Simulation summary

AlCdCaSi2 (P3m1), with the lattice vectors of SrCdAlSi2 by GGA-PBE -> density of states N(E) averaged over approximately E_F ± 0.2 eV 0.387 states/eV per atom
Al2NiTi (I4/mmm), uniaxial strain ∥ [001]: +3% by BLYP -> density of states N(E) averaged over approximately E_F ± 0.2 eV 0.954 states/eV per atom, mean carrier speed at the Fermi energy 2.327 10⁵ m/s, near-E_F spin polarization 15.14 %, highest spin magnetic moment among all atomic sites 0.923 Bohr magnetons
ordered Ge2.5Si0.5N4 (I-4), -1% (001) biaxial strain by r²SCAN -> strain component in the direction normal to (001) 1.084 %
tetragonal CaTiO3 (I4/mcm) by GGA-PBE -> volume 11 Å^3/atom; vs experimental value: volume = 11.76 Å³/atom (298 K, diffraction)
rocksalt cesium iodide, -3% (001) biaxial strain by GW (G0W0@PBE) -> calculated min. direct gap 5.981 eV; vs experimental value: unstrained CsI (Pm-3m): band gap = 6.2 eV
pseudocubic cadmium indium selenide, strained +6.75% in shear between [110] and [001] by GGA-PBEsol -> mean nearest-neighbour distance 2.606 angstrom, minimum distance from Cd to its nearest neighbors 2.627 angstrom, d_max from Cd to its first coordination shell 2.656 angstrom
Nb3CO2 (P-3m1) by MACE-MPA-0 (machine-learned potential) -> lowest optical phonon frequency at Γ (imaginary shown as negative) -33.43 cm-1
ReMoS6 (P4/m), P = 2 GPa by r2SCAN+SOC -> density of states N(E) averaged over approximately E_F ± 0.2 eV 0.331 states/eV per atom
ordered CdSe0.5Te0.5 (R3m) by MACE-MPA-0 (machine-learned potential) -> elastic stiffness coefficient c44 10.73 GPa, Poisson's ratio (Hill) 0.341, polycrystalline longitudinal elastic wave velocity v_l 3.162 km s⁻¹, transverse sound velocity v_t of the polycrystalline aggregate 1.553 km s⁻¹, θ_D^el 161.2 K
SnFe3Mn3Ge (P-6m2), P = 2.5 GPa by DFT-LDA -> calculated energy gap 0.0 eV
kagome iron germanide, ferromagnetic (0001) planes stacked antiferromagnetically by GGA-PBE -> density of states N(E) averaged over approximately E_F ± 0.4 eV 0.771 states/eV per atom, highest spin magnetic moment among all atomic sites 1.412 Bohr magnetons; vs experimental value: FeGe (B35-type hexagonal kagome (CoSn type), P6/mmm): ordered moment = 1.5 μB (single crystal, for Fe, neutron scattering)
Zr2HfBa3O9 (Cmmm), -0.5% (001) biaxial strain by GGA-PBE -> d_max from O to its first coordination shell 2.118 angstrom, strain component in the direction normal to (001) 0.274 %
Ti2MoC2Si (P-6m2) by PET-OMat-S (machine-learned potential) -> Voigt–Reuss–Hill shear modulus 124.7 GPa, Young's modulus (Voigt–Reuss–Hill average) 311.4 GPa, elastic stiffness coefficient c11 347.3 GPa, elastic stiffness coefficient c12 108.3 GPa, elastic stiffness coefficient c13 147.7 GPa, elastic stiffness coefficient c33 356.7 GPa
SnEuN2 (P3m1), +1.6% (0001) biaxial strain, out-of-plane dimension fixed by MACE-MPA-0 (machine-learned potential) -> energy relative to the unstrained structure 3.855 meV atom⁻¹, mean biaxial stress (tension positive) 2.029 GPa
ZrNiLi2O4 (C2/m), under uniaxial strain of -2.4% in the [010] direction, other dimensions fixed by GGA-PBE -> magnetization M 0.2 μB per atom
ordered Hg0.5Zn0.5PtF6 (P-1) by PET-MAD-S 1.6 (machine-learned potential) -> volume 13 Å^3/atom